Simulation summary

Crystal  Space group  Case  measured  Functional  Remark  Result
rock-salt SnSb  Fm-3m  -  SnSb (rhombohedral, incommensurately modulated superlattice, R-3m): Debye temperature 208 K (calorimetric, specific heat)  DFT-PBE  -  ν_VRH 0.285; longitudinal sound speed in the polycrystalline material 3.563 km/s; polycrystalline shear wave velocity 1.954 km/s; elastic Debye temperature θD 210.0 K
hexagonal TiNbVN₃  No. 187  P-6m2 order with 14% unlike pairs  -  WC  doubtful: it includes the strain energy of another functional's geometry  energy relative to the P3m1 ordering 1.481 meV atom⁻¹
cubic Nb₃CrCo₂B  No. 227  -  -  DFT-PBE  -  a-axis length 11.52 Å
h-boron nitride  -  +1.5% biaxial strain in the (0001) plane  -  rev-vdW-DF2  doubtful  directional harmonic mean hole mass ⟨1/mh*⟩⁻¹ 0.949 m_0
tetragonal ScInN₂  No. 123  -  -  MACE-MPA-0+D3(BJ) (machine-learned potential)  -  average volume per atom 12.0 Å³ per atom
hexagonal ErFe₄C  No. 191  -  -  DFT-PBE  -  a-axis length 5.040 Å; lattice parameter c 6.757 Å
monoclinic Zn₂SSe  No. 8  +0.5% biaxial strain in the (100) plane  -  DFT-r2SCAN  -  directional harmonic mean hole mass ⟨1/mh*⟩⁻¹ 0.342 m_0
orthorhombic Ta₂O₅ (tantalum pentoxide)  No. 65  +3% uniaxial strain along [100]  unstrained Ta2O5 (Pmmm): volume 12.73 Å³/atom (diffraction)  SevenNet-0 (machine-learned potential)  -  average volume per atom 14.3 Å³ per atom
tetragonal GaAlP₂  No. 115  -1% biaxial strain in the (001) plane  -  DFT-r2SCAN  -  E(ε) − E(0) 1.792 meV atom⁻¹; avg. in-plane stress (+ = tension) -1.514 GPa
wurtzite indium nitride  No. 186  -  band gap 0.7 eV (300 K, direct)  DFT-HSE06  -  calculated smallest direct gap 0.605 eV
Ti2NbN3  Immm  -  -  WC  -  electronic DOS in a window of about ±0.2 eV centered on the Fermi energy 0.421 states/eV per atom
orthorhombic HfScB₂  No. 26  -  -  DFT-PBEsol  -  E_form -0.64 eV/atom
tetragonal CuGaO₂ (copper gallium oxide)  No. 99  -  CuGaO2 (R-3m): volume 11.32 Å³/atom (diffraction)  PBE+D3(BJ)  -  average volume per atom 12.3 Å³ per atom
orthorhombic TiO₂ (titanium dioxide)  No. 62  -  TiO2 (P42/mnm): volume 10.39 Å³/atom (diffraction)  Buckingham (force field)  -  average volume per atom 17.1 Å³ per atom
rhombohedral MgZnO₂  No. 160  +1% biaxial strain in the (0001) plane  -  WC  -  lowest zone-centre optic mode frequency (negative when imaginary) 122.3 cm-1
cubic VCoSi  No. 216  -  -  PET-OMat-S (machine-learned potential)  -  bulk modulus B0 190 GPa